Calculations on Ba2LaSbO6 (space group Fm-3m) with HSE yield a calculated lowest direct band-gap energy E_dir of 5.812 eV.
Calculations on BeHg2Zn2Se5 (space group No. 119) with r²SCAN yield a min. optical phonon freq. at Γ (imag. as negative) of 22.00 cm^-1, a directionally averaged lattice thermal conductivity κL at 300 K of 1.675 W/mK, a κL perpendicular to c at 300 K of 2.070 W/mK and an average lattice thermal conductivity of the isotopically pure crystal at 300 K of 1.697 W/mK.
With r2SCAN+D3(BJ), we obtain for Cu2CdCl4 (space group No. 111) (remark: doubtful) a ⟨ε∞⟩ of 3.867 and a long-wavelength refractive index n∞ averaged over polarisation directions of 1.966.
With HSE, we obtain for Pt5SiAs (space group No. 123) (at the lattice parameters of Ni5SiAs) (remark: without LO-TO splitting) an ω_max(Γ) of 458 cm^-1.
Calculations on NaGaS2 (space group No. 164) (at the lattice parameters of NaAlS2) with rSCAN yield a calculated energy gap of 1.9 eV.
Calculations on GaAl3P2Sb2 (space group No. 160) (+2.4% [11-20]/[1-100] shear strain) with r²SCAN yield a min. optical phonon freq. at Γ (imag. as negative) of 46.13 cm^-1.
Calculations on Zr3NbGa2N2 (space group P3m1) (on the lattice of Ti3NbGa2N2) with GGA-PBEsol (remark: without LO-TO splitting) yield an ω_max(Γ) of 663 cm^-1.
Calculations on LaAg2Al2 (space group No. 139) (P = 6 GPa) with HSEsol yield a volume of 20 Å³ per atom.
Calculations on Cd5SSeTe3 (space group R3m) with r2SCANh yield a calculated energy gap of 1.1 eV.
Calculations on LaCu2Hg2 (space group No. 69) with r²SCAN yield a calculated energy gap of 0.0 eV.
With r2SCAN+D3(BJ), we obtain for LiSeO3F (space group C2/m) an electron effective mass of 0.79 mₑ.
Calculations on Mg3N2 (space group R-3c) (-1% uniaxial strain along [0001]) with mBJ yield a calculated lowest direct band-gap energy E_dir of 2.536 eV. In the lab, unstrained Mg3N2 (anti-bixbyite, Ia-3) shows a band gap of 2.8 eV.
With HSE06+D3, we obtain for Ga2TeSe (space group No. 160) (biaxially strained by +3% in the (0001) plane, cell otherwise fixed) a calculated energy gap of 1.0 eV. Experimentally, GaTe0.5Se0.5 (alloy, monoclinic, C2/m) has a band gap of 1.8 eV (nanostructure, photoluminescence).
Calculations on PtGe2 (space group No. 225) (at the lattice parameters of PtSn2) with r²SCAN yield an avg. NN distance rNN of 2.808 Å and a ⟨dNN⟩ (Ge site, 4-fold coordination) of 2.808 Å.
Calculations on MnAu5 (space group No. 189) with HSE yield a speed of sound (shear waves, polycrystal) of 1.347 km s⁻¹ and an elastic Debye temperature θD of 174.9 K.
With GGA-PBEsol, we obtain for rhombohedral NaN3 a hole eff. mass (directional harmonic avg.) of 2.232 mₑ, a C11 of 34.92 GPa, a C12 of 12.72 GPa, a C13 of 20.43 GPa and a C33 of 95.08 GPa.
Calculations on Lu3AlC (space group No. 221) (at the lattice parameters of Sc3AlC) with GGA-PBEsol yield an electronic density of states near the Fermi level (within about 0.2 eV) of 0.251 states/eV per atom.
With MACE-MPA-0 (machine-learned potential), we obtain for B7N5As2 (space group No. 119) (remark: doubtful: it relaxed to a cell whose proportions differ from the given one's by over 8%) a C44 of 211.9 GPa, an isotropic Poisson ratio (VRH) of 0.230, an empirical Vickers hardness estimate of 27.70 GPa, a polycrystalline longitudinal elastic wave velocity vl of 10.69 km s⁻¹, a speed of sound (shear waves, polycrystal) of 6.330 km s⁻¹ and an elastic Debye temperature θD of 1059 K.
Calculations on Sc2Ni2GeSi (space group No. 187) with r²SCAN yield a G_Hill of 74.26 GPa, a Young's modulus (Voigt–Reuss–Hill average) of 186.6 GPa, a C11 of 277.6 GPa, a C12 of 111.0 GPa, a C13 of 78.98 GPa and a C33 of 139.2 GPa.
Calculations on Zr2N (space group No. 141) (biaxially strained by +4.5% in the (001) plane, cell otherwise fixed) with HSEsol yield an electronic density of states near the Fermi level (within about 0.2 eV) of 0.354 states/eV per atom, an energy relative to the unstrained structure of 84.14 meV/atom and a mean biaxial stress (tension positive) of 16.65 GPa.
Calculations on Cs2Ac2Se3S (space group No. 6) with r²SCAN yield a maximum phonon frequency at Γ (simulation cell) of 194.2 cm^-1 and an excess enthalpy over a mechanical mixture of R-3m CsAcS2 and R-3m CsAcSe2 of 3.159 meV/atom.
With r²SCAN, we obtain for ZrCu3 (space group No. 194) a lattice constant a of 5.651 Å, a length of lattice vector c of 4.186 Å, a mass per unit volume of 8.086 g/cm^3 and an avg. NN distance rNN of 2.582 Å.
Calculations on TaMo (space group No. 65) with HSE yield an electronic density of states near the Fermi level (within about 0.2 eV) of 0.588 states/eV per atom and an average Fermi velocity of 8.079 10⁵ m/s.
With r2SCAN-L, we obtain for Si2GeSn (space group No. 160) (biaxially strained by +2.4% in the (0001) plane) an electronic density of states near the Fermi level (within about 0.2 eV) of 0.030 states/eV per atom, an energy relative to the unstrained structure of 10.65 meV/atom and a mean biaxial stress (tension positive) of 3.354 GPa.